{"compound": "Si₅C", "space_group": "P3m1", "system": "under 2 GPa", "method": "GFN1-xTB (tight binding)", "remark": "without LO-TO splitting", "highest-frequency Γ mode without LO–TO splitting [1/cm]": 648}
{"compound": "Ba₂CaMoO₆", "space_group": "C2/m", "method": "DFT-PBEsol", "remark": "without LO-TO splitting", "highest-frequency Γ mode without LO–TO splitting [1/cm]": 786, "experiment": "Ba2CaMoO6 (Fm-3m): highest zone-centre phonon = 802 cm⁻¹ (powder, Raman)"}
{"compound": "Re2GaC", "space_group": "R3m", "method": "DFT-HSE06", "remark": "without LO-TO splitting", "highest-frequency Γ mode without LO–TO splitting [1/cm]": 715}
{"compound": "Sc3Ru2Cd", "space_group": "P4/mmm", "method": "SG4", "remark": "without LO-TO splitting", "highest-frequency Γ mode without LO–TO splitting [1/cm]": 309}
{"compound": "BaSrPdAg", "space_group": "Amm2", "system": "(001)-plane biaxial strain: -1%", "method": "DFT-r2SCAN", "remark": "without LO-TO splitting", "highest-frequency Γ mode without LO–TO splitting [1/cm]": 122}
{"compound": "Ag₃PO₄", "space_group": "P3̄m1", "method": "DFT-PBEsol", "remark": "without LO-TO splitting", "highest-frequency Γ mode without LO–TO splitting [1/cm]": 975}
{"compound": "Nb₃MoS₈", "space_group": "R3m", "method": "r2SCAN+D3(BJ)", "remark": "without LO-TO splitting", "highest-frequency Γ mode without LO–TO splitting [1/cm]": 400}
{"compound": "WC-type NbN", "system": "under 5 GPa", "method": "PET-OMAD-S (machine-learned potential)", "remark": "without LO-TO splitting", "highest-frequency Γ mode without LO–TO splitting [1/cm]": 559}
{"compound": "Mg₂Al₂S₂Se₃", "space_group": "P3̄m1", "system": "under uniaxial strain of -3% in the [11̄00] direction", "method": "r2SCAN+D3(BJ)", "remark": "without LO-TO splitting", "highest-frequency Γ mode without LO–TO splitting [1/cm]": 587}
{"compound": "GaSbSe₄", "space_group": "P4̄2c", "system": "lattice parameters set to GaPSe₄ values", "method": "r2SCAN+D3(BJ)", "remark": "without LO-TO splitting", "highest-frequency Γ mode without LO–TO splitting [1/cm]": 311}
{"compound": "Ti₄TaV₃Mn₂", "space_group": "Amm2", "system": "under uniaxial strain of +1% in the [100] direction", "method": "DFT-r2SCAN", "remark": "without LO-TO splitting", "highest-frequency Γ mode without LO–TO splitting [1/cm]": 318}
{"compound": "NaGaAs", "space_group": "C2/m", "system": "under +1.12% shear between [001] and [010]", "method": "DFT-r2SCAN", "remark": "without LO-TO splitting", "highest-frequency Γ mode without LO–TO splitting [1/cm]": 263}
{"compound": "MgZrIrCo", "space_group": "F4̄3m", "method": "DFT (LDA)", "remark": "without LO-TO splitting", "highest-frequency Γ mode without LO–TO splitting [1/cm]": 334}
{"compound": "GdFe₂", "space_group": "F4̄3m", "method": "DFT-r2SCAN", "remark": "doubtful; without LO-TO splitting", "highest-frequency Γ mode without LO–TO splitting [1/cm]": 191}
{"compound": "In5GaAs2Bi4", "space_group": "C2", "method": "PET-OMAD-S (machine-learned potential)", "remark": "without LO-TO splitting", "highest-frequency Γ mode without LO–TO splitting [1/cm]": 204}
{"compound": "ZrAl3-type Pd3In", "space_group": "I4/mmm", "system": "+2% biaxial strain in the (100) plane", "method": "DFT-HSE06", "remark": "without LO-TO splitting", "highest-frequency Γ mode without LO–TO splitting [1/cm]": 192}
{"compound": "MgCd₂Zn₃Se₆", "space_group": "P3m1", "method": "DFT-PBEsol", "remark": "without LO-TO splitting", "highest-frequency Γ mode without LO–TO splitting [1/cm]": 313}
{"compound": "Ti₃S₄Te₂", "space_group": "P3̄m1", "method": "rVV10", "remark": "without LO-TO splitting", "highest-frequency Γ mode without LO–TO splitting [1/cm]": 353}
{"compound": "Ag₅Cu", "space_group": "P3̄m1", "method": "PET-MAD-S 1.6 (machine-learned potential)", "remark": "without LO-TO splitting", "highest-frequency Γ mode without LO–TO splitting [1/cm]": 194}
{"compound": "LaPtCuGa", "space_group": "R3m", "method": "MACE-MPA-0 (machine-learned potential)", "remark": "without LO-TO splitting", "highest-frequency Γ mode without LO–TO splitting [1/cm]": 186}
{"compound": "Y2ZnIn", "space_group": "Fm-3m", "system": "+1.5% biaxial strain in the (110) plane", "method": "DFT-r2SCAN", "remark": "without LO-TO splitting", "highest-frequency Γ mode without LO–TO splitting [1/cm]": 153}
{"compound": "CaNi3ZnAl", "space_group": "P2/m", "method": "DFT-HSE06", "remark": "without LO-TO splitting", "highest-frequency Γ mode without LO–TO splitting [1/cm]": 352}
{"compound": "ordered Ga₀.₂Al₀.₈N", "space_group": "Immm", "system": "under uniaxial strain of +1.5% in the [010] direction", "method": "DFT-r2SCAN", "remark": "without LO-TO splitting", "highest-frequency Γ mode without LO–TO splitting [1/cm]": 808}
{"compound": "ordered Cd₀.₅Zn₀.₅Te", "space_group": "Pmm2", "method": "DFT-PBEsol", "remark": "without LO-TO splitting", "highest-frequency Γ mode without LO–TO splitting [1/cm]": 188}